{"formula": "Ga₃Al", "sg": "I4/mmm", "case": "at a pressure of 4 GPa", "xc": "PBE", "length of lattice vector a [Å]": 4.115, "c [Å]": 8.128, "ρ_calc [g/cc]": 5.698, "nearest-neighbor distance averaged over all atoms [Å]": 2.892, "distance from aluminum to the closest atom in its first coordination shell [Å]": 2.892, "longest Al–neighbour distance in the first coordination sphere [Å]": 2.910}
{"formula": "Mn₂Co₄GeSb", "sg": "R3̄m", "case": "(0001) in-plane biaxial strain of -3%", "xc": "LDA", "length of lattice vector a [Å]": 3.927, "c [Å]": 20.48, "ρ_calc [g/cc]": 9.835, "nearest-neighbor distance averaged over all atoms [Å]": 2.404, "distance from germanium to the closest atom in its first coordination shell [Å]": 2.394, "longest Ge–neighbour distance in the first coordination sphere [Å]": 2.400}
{"formula": "Si₂N₂O", "sg": "Cmc2₁", "case": "(010) in-plane biaxial strain of +2.4%", "xc": "PBEsol", "length of lattice vector a [Å]": 9.145, "length of lattice vector b [Å]": 5.454, "c [Å]": 4.985, "ρ_calc [g/cc]": 2.676, "nearest-neighbor distance averaged over all atoms [Å]": 1.685, "distance from silicon to the closest atom in its first coordination shell [Å]": 1.647, "lab value": "Si2N2O (Cmc21): a = 8.891, b = 5.478, c = 4.83 Å (diffraction, on the paper's own axes); unstrained Si2N2O (orthorhombic, Cmc21): density = 2.81 g/cm³ (theoretical density)"}
{"formula": "Al₄As₃Sb", "sg": "P3m1", "xc": "PBEsol", "length of lattice vector a [Å]": 4.092, "c [Å]": 13.48, "ρ_calc [g/cc]": 3.861, "nearest-neighbor distance averaged over all atoms [Å]": 2.487}
{"formula": "CuSbF₂Br₂", "sg": "P4mm", "xc": "PBE+D3(BJ)", "length of lattice vector a [Å]": 3.743, "c [Å]": 8.447, "ρ_calc [g/cc]": 5.376, "nearest-neighbor distance averaged over all atoms [Å]": 2.370}
{"formula": "WVAs2Cl2", "sg": "P-6m2", "case": "at 4 GPa", "xc": "PBE+D3(BJ)", "length of lattice vector a [Å]": 2.937, "c [Å]": 13.17, "ρ_calc [g/cc]": 7.685, "nearest-neighbor distance averaged over all atoms [Å]": 2.529, "distance from chlorine to the closest atom in its first coordination shell [Å]": 2.510, "longest Cl–neighbour distance in the first coordination sphere [Å]": 2.510}
{"formula": "ZrTiSe4", "sg": "I-4m2", "case": "+1.5% biaxial strain in the (001) plane", "xc": "LDA", "length of lattice vector a [Å]": 5.221, "c [Å]": 10.22, "ρ_calc [g/cc]": 5.426, "nearest-neighbor distance averaged over all atoms [Å]": 2.556, "distance from zirconium to the closest atom in its first coordination shell [Å]": 2.611, "longest Zr–neighbour distance in the first coordination sphere [Å]": 2.618}
{"formula": "CaTlInN₂", "sg": "Cm", "xc": "PBEsol", "length of lattice vector a [Å]": 6.012, "length of lattice vector b [Å]": 3.452, "c [Å]": 7.983, "ρ_calc [g/cc]": 7.980, "nearest-neighbor distance averaged over all atoms [Å]": 2.317, "β (conventional cell) [degrees]": 103.4}
{"formula": "Li2MnNiF7", "sg": "Imma", "xc": "PBE+U", "length of lattice vector a [Å]": 7.159, "length of lattice vector b [Å]": 10.24, "c [Å]": 7.163}
{"formula": "ScZnInC₂", "sg": "P4̄m2", "xc": "PBEsol", "length of lattice vector a [Å]": 3.765, "c [Å]": 5.287, "ρ_calc [g/cc]": 5.520, "nearest-neighbor distance averaged over all atoms [Å]": 2.242}
{"formula": "MgCoMn₃O₈", "sg": "R3̄m", "xc": "PBE+U", "length of lattice vector a [Å]": 5.871, "c [Å]": 14.96}
{"formula": "InGa₂Al₃N₆", "sg": "Cm", "case": "at a pressure of 4 GPa", "xc": "PBE", "length of lattice vector a [Å]": 11.78, "length of lattice vector b [Å]": 3.200, "c [Å]": 7.639, "ρ_calc [g/cc]": 5.011, "nearest-neighbor distance averaged over all atoms [Å]": 1.919, "distance from nitrogen to the closest atom in its first coordination shell [Å]": 1.868}
{"formula": "Nb₂CO", "sg": "R3̄m", "xc": "PBE", "length of lattice vector a [Å]": 3.182, "c [Å]": 15.83, "ρ_calc [g/cc]": 7.672, "nearest-neighbor distance averaged over all atoms [Å]": 2.209}
{"formula": "HgSnAsBi", "sg": "R3m", "case": "at a pressure of 2 GPa", "xc": "PBE", "length of lattice vector a [Å]": 4.501, "c [Å]": 22.98, "ρ_calc [g/cc]": 7.455, "nearest-neighbor distance averaged over all atoms [Å]": 2.722, "distance from tin to the closest atom in its first coordination shell [Å]": 2.764, "longest Sn–neighbour distance in the first coordination sphere [Å]": 2.912}
{"formula": "La₂V₂O₉", "sg": "C2/m", "case": "at a pressure of 5 GPa", "xc": "PBEsol", "length of lattice vector a [Å]": 14.72, "length of lattice vector b [Å]": 3.686, "c [Å]": 6.285, "ρ_calc [g/cc]": 5.304, "nearest-neighbor distance averaged over all atoms [Å]": 1.901, "distance from lanthanum to the closest atom in its first coordination shell [Å]": 2.254}
{"formula": "wurtzite GaP", "sg": "P63mc", "xc": "PBE", "length of lattice vector a [Å]": 3.880, "c [Å]": 6.394, "ρ_calc [g/cc]": 4.012, "nearest-neighbor distance averaged over all atoms [Å]": 2.380, "distance from gallium to the closest atom in its first coordination shell [Å]": 2.380, "longest Ga–neighbour distance in the first coordination sphere [Å]": 2.392, "lab value": "GaP (P63mc): a = 3.842, c = 6.335 Å (nanostructure, synchrotron X-ray diffraction); GaP (zincblende, F-43m): density = 4138 kg/m³ (298 K)"}
{"formula": "InGa₂P₃", "sg": "Cmc2₁", "case": "-1% [100] uniaxial strain", "xc": "PBE", "length of lattice vector a [Å]": 3.938, "length of lattice vector b [Å]": 20.82, "c [Å]": 6.572, "ρ_calc [g/cc]": 4.280, "nearest-neighbor distance averaged over all atoms [Å]": 2.409, "distance from gallium to the closest atom in its first coordination shell [Å]": 2.376}
{"formula": "fergusonite LaNbO4", "sg": "C2/c", "xc": "PBEsol", "length of lattice vector a [Å]": 7.238, "length of lattice vector b [Å]": 11.41, "c [Å]": 5.151, "ρ_calc [g/cc]": 6.043, "nearest-neighbor distance averaged over all atoms [Å]": 1.974, "β (conventional cell) [degrees]": 130.1, "lab value": "a = 7.358, b = 11.538, c = 5.213 Å (single crystal, single-crystal X-ray diffraction, on the paper's own axes), density = 5.906 g/cm³ (monoclinic, powder, X-ray density, XRD unit cell)"}
{"formula": "Li₂IrReO₆", "sg": "R3", "case": "(0001) in-plane biaxial strain of +2%", "xc": "PBEsol", "length of lattice vector a [Å]": 5.164, "c [Å]": 13.01, "ρ_calc [g/cc]": 8.095, "nearest-neighbor distance averaged over all atoms [Å]": 1.929, "distance from lithium to the closest atom in its first coordination shell [Å]": 1.959, "longest Li–neighbour distance in the first coordination sphere [Å]": 1.970}
{"formula": "VTaO₄", "sg": "Cmmm", "case": "+1.2% [001] uniaxial strain", "xc": "PBE", "length of lattice vector a [Å]": 6.592, "length of lattice vector b [Å]": 6.713, "c [Å]": 3.072, "ρ_calc [g/cc]": 7.227, "nearest-neighbor distance averaged over all atoms [Å]": 2.004, "distance from vanadium to the closest atom in its first coordination shell [Å]": 2.015}
{"formula": "PbBiSbTe₄", "sg": "I4̄m2", "case": "at a pressure of 3 GPa", "xc": "r2SCAN", "length of lattice vector a [Å]": 6.174, "c [Å]": 12.34, "ρ_calc [g/cc]": 7.400, "nearest-neighbor distance averaged over all atoms [Å]": 3.070, "distance from tellurium to the closest atom in its first coordination shell [Å]": 3.048, "longest Te–neighbour distance in the first coordination sphere [Å]": 3.123}
{"formula": "Nb2CrMnP2", "sg": "Pmn21", "xc": "PBEsol", "length of lattice vector a [Å]": 3.501, "length of lattice vector b [Å]": 6.183, "c [Å]": 7.221, "ρ_calc [g/cc]": 7.535, "nearest-neighbor distance averaged over all atoms [Å]": 2.383, "distance from manganese to the closest atom in its first coordination shell [Å]": 2.290}
{"formula": "SnSiGe₂", "sg": "P3m1", "case": "-1.2% [112̄0] uniaxial strain", "xc": "PBE", "length of lattice vector a [Å]": 4.176, "c [Å]": 13.74, "ρ_calc [g/cc]": 4.713, "nearest-neighbor distance averaged over all atoms [Å]": 2.504, "distance from germanium to the closest atom in its first coordination shell [Å]": 2.418, "longest Ge–neighbour distance in the first coordination sphere [Å]": 2.682}
{"formula": "Ta₂Mo₂S₇Se", "sg": "P3m1", "case": "(0001) in-plane biaxial strain of -0.75%", "xc": "PBE+D3(BJ)", "length of lattice vector a [Å]": 3.219, "c [Å]": 24.24, "ρ_calc [g/cc]": 6.545, "nearest-neighbor distance averaged over all atoms [Å]": 2.439, "distance from selenium to the closest atom in its first coordination shell [Å]": 2.525, "longest Se–neighbour distance in the first coordination sphere [Å]": 2.525}